A15 Mo3Ga in Pm-3n, -0.75% uniaxial strain along [001] by r2SCAN -> average volume per atom 15.0 Å³ per atom; vs lab value: unstrained Mo3Ga (Pm-3n): volume = 15.05 Å³/atom (45 K, diffraction)
K$_2$MgZrO$_4$ in F$\bar{4}$3m, #216 by PBE -> average volume per atom 22.4 Å³ per atom
Mg$_2$ZrO$_4$ in Imma, #74 by MACE-MPA-0 (machine-learned potential) -> average volume per atom 12.2 Å³ per atom
TiTaSeTe$_3$ in P3m1, #156 by vdW-DF2 -> average volume per atom 30.4 Å³ per atom
CoNiGe$_2$ in Pmc2$_1$, #26, uniaxial strain ε = -1% along [010] by MACE-MPA-0 (machine-learned potential) -> average volume per atom 13.4 Å³ per atom
AgPt$_2$ScO$_4$ in Immm, #71 by MACE-MPA-0 (machine-learned potential) (remark: doubtful: it relaxed to a cell whose proportions differ from the given one's by over 8%) -> average volume per atom 12.6 Å³ per atom
simple cubic Sb, starting from the R$\bar{3}$m structure by PBE+D3(BJ) -> average volume per atom 28.5 Å³ per atom; vs lab value: volume = 31.55 Å³/atom (diffraction)
Hf$_2$WTaO$_8$ in Cmmm, #65 by SevenNet-l3i5 (machine-learned potential) -> average volume per atom 12.7 Å³ per atom
In4B3P7 in R3m by PET-MAD-S 1.6 (machine-learned potential) -> average volume per atom 19.3 Å³ per atom
Ag3BO3 in R32, +1.2% uniaxial strain along [0001] by PBEsol -> average volume per atom 12.9 Å³ per atom; vs lab value: unstrained Ag3BO3 (R32): volume = 13.59 Å³/atom (diffraction)
Y$_2$Sc$_3$In$_2$N$_7$ in R3m, #160, ε$_{biax}$ = +1% in the (0001) plane by PBEsol -> average volume per atom 12.6 Å³ per atom
SrCaHf$_2$O$_6$ in Cmmm, #65 by r2SCAN -> average volume per atom 13.4 Å³ per atom
SnSiO4 in P321 by rigid-ion Morse (force field) -> average volume per atom 20.2 Å³ per atom
TaNbN2 in P-6m2, at 3 GPa by WC -> average volume per atom 10.5 Å³ per atom
Cs$_3$LiGe$_4$ in Pnma, #62 by PBE+D3(BJ) -> average volume per atom 34.9 Å³ per atom
Pt$_5$Co$_3$Al$_8$ in Pmmm, #47 by PBEsol -> average volume per atom 13.2 Å³ per atom